Simulation summary

Crystal & Space group & Theory & Remark & Result & experiment \\
\hline
ordered Sc$_{0.5}$Al$_{0.5}$N & No. 166 & r2SCAN+rVV10 & - & volume 9.8 Å³/atom & - \\
brucite Mg(OH)2 & P-3m1 & r2SCAN+D3 & - & volume 7.8 Å³/atom & volume 8.20 Å³/atom (diffraction) \\
TlRhF$_{3}$ & No. 221 & DFT-r2SCAN & - & calculated band gap 0.00 eV & - \\
LaNi$_{3}$Zn$_{2}$ & No. 191 & PBEsol+DMFT at 600 K with a fixed double counting, paramagnetic & - & paramagnet's gap by DMFT 0.0 eV; mass enhancement by DMFT 1.2; electronic heat capacity coefficient γ by DMFT, per formula unit 9.2 mJ/(mol K²); largest instantaneous local moment along one axis by DMFT 0.97 μB; paramagnet's largest lasting local moment along one axis by DMFT 0.0 μB & - \\
V(SO4)(OH) & C2/c & DFT-PBE & - & volume 11.3 Å³/atom & - \\
Ca$_{7}$Fe$_{2}$O$_{10}$ & No. 166 & r2SCAN+U & - & formation energy -2.86 eV/atom & - \\
MnTcI$_{2}$Br$_{4}$ & No. 5 & r2SCAN+U & - & calculated least direct gap 1.29 eV & - \\
CsCrF$_{3}$ & No. 123 & r2SCAN+U & - & volume 16.1 Å³/atom & - \\
La$_{3}$Mg & No. 221 & DFT-r2SCAN & - & density 5.41 g/cm³; cohesive energy 3.41 eV/atom; states at Fermi level 1.22 per eV per atom & - \\
Gd$_{2}$Rh$_{6}$B & No. 160 & DFT-r2SCAN & - & largest atomic moment 7.10 μB; magnetisation 0.55 T; size of the spin polarisation at Fermi level 10 % & - \\
YAuIn & No. 189 & DFT-r2SCAN & - & magnetic moment 0.00 μB/atom & - \\
SrMoO4 & P-4 & DFT-PBEsol & - & rise of pressure for each kelvin at fixed volume and 300 K by PBEsol 2.69 MPa/K & - \\
Cs3FeO4 & I222 & r2SCAN+U & the magnetic order is undecided & largest atomic moment 2.31 μB; magnetisation 0.00 T; lead of parallel spins over the best other order -2 meV per magnetic atom & - \\
MgV2F6 & P1 & r2SCAN+U & the magnetic order is undecided & largest atomic moment 2.30 μB; magnetisation 0.32 T; lead of parallel spins over the best other order -21 meV per magnetic atom & - \\
K$_{2}$CuBi & No. 63 & DFT-r2SCAN & - & volume 34.1 Å³/atom & - \\
SrHgSiS4 & Ama2 & r2SCAN+rVV10 & - & magnetic moment 0.00 μB/atom & - \\